DFT results

Compound	Space group	System	Theory	Remark	Result	experiment
MoN6W2	C222, no. 21	under 0.5 GPa pressure	r²SCAN+D3(BJ)	-	V/N 20.4 Å³/atom	-
MgHg2ZnO4	Cm	-	r2SCAN	-	highest zone-center phonon frequency of the computed cell 558.8 cm⁻¹	-
B3InN4	Pm, no. 6	-	LDA	doubtful: the gap is so narrow that the bands may be crossed or inverted	calculated energy band gap 0.14 eV	-
SiTiW	P4/nmm, no. 129	using the TiVSi cell parameters	HISS	-	calculated energy band gap 0.00 eV	-
MgCdZn3Se5	Imm2	-	r2SCAN	-	conduction-band effective mass 0.14 m0	-
GaTaO4	Cmmm	-	HSE06	-	conduction-band effective mass 0.65 m0	-
Rb3KI4	Cmmm	-	r²SCAN+D4	-	V/N 48.4 Å³/atom	-
ordered Hf0.5Zr0.25Ti0.25Se2	C2/m, no. 12	-	r²SCAN+rVV10	-	formation energy from the elements -1.48 eV per atom	-
MgO	P3m1, no. 156	-	PET-MAD-S 1.6 (machine-learned potential)	-	mean phonon thermal conductivity κ_ph at a temperature of 300 K 66.78 W/m·K; κ_L (⊥ c, 300 K) 73.86 W/m·K; lattice thermal conductivity parallel to c (300 K) 52.62 W/m·K; lattice thermal conductivity (κ_xx + κ_yy + κ_zz)/3 at 300 K with one isotope per element 73.56 W/m·K	MgO (Fm-3m): thermal conductivity 36 W/(m K) (approximate value), thermal conductivity 53 W/(m K) (300 K, time-domain thermoreflectance), thermal conductivity 42 W/(m K) (ceramic, 293 K, commercial material)
Ti2RuNiAl2	P-6m2	-	HSE06	-	calculated energy band gap 0.00 eV	-
TiRhGa	P63/mmc	-	OFR2	-	V/N 14.3 Å³/atom	-
Ba2CaCdSe4	P2/m, no. 10	using the Ba2SrCaSe4 cell parameters	r2SCAN	-	calculated energy band gap 1.70 eV	-
MgHg3SeSTe2	Pm	-	r2SCAN	without LO-TO splitting	highest-frequency Γ mode without LO–TO splitting 303 cm⁻¹	-
CuFeZn2	P4/mmm, no. 123	-	TM	-	calculated energy band gap 0.00 eV	-
AlB4N5	R3m	-	PBEsol	-	formation energy from the elements -1.16 eV per atom	-
BaSrCu3O5	Amm2	-	WC	doubtful: it includes the strain energy of another functional's geometry	formation energy from the elements -1.48 eV per atom	-
AgAuCu2Sn8	I4/mmm, no. 139	-	HSE06	-	electronic DOS in a window of about ±0.4 eV centered on the Fermi energy 0.386 states/eV per atom	-
ordered In0.5Ga0.5P0.25Sb0.75	P3m1, no. 156	[0001] axis strained by +1.6%, remaining dimensions unchanged	PBEsol	without LO-TO splitting	highest-frequency Γ mode without LO–TO splitting 296 cm⁻¹	-
Ag4Pd5	I4/mmm, no. 139	-	MACE-MPA-0 (machine-learned potential)	-	formation energy from the elements -0.03 eV per atom	-
Ge4NiPt3Ti4	P-43m, no. 215	-	PBEsol	-	longitudinal sound speed in the polycrystalline material 5.256 km s⁻¹; speed of sound (shear waves, polycrystal) 2.736 km s⁻¹; Debye temperature Θ_D from the average sound velocity 357.1 K	-
SeTi	P-6m2, no. 187	-	LDA	without LO-TO splitting	highest-frequency Γ mode without LO–TO splitting 301 cm⁻¹	-
Cl6Cs2PbSr	Fm-3m, no. 225	-	HSE06	-	calculated lowest direct bandgap 5.308 eV	-
Mo3Nb4Ta2W3	I4/mmm, no. 139	-	r2SCAN	-	formation energy from the elements -0.11 eV per atom	-
Ag4Zr	I4/m, no. 87	-	HSE06	-	calculated energy band gap 0.00 eV	-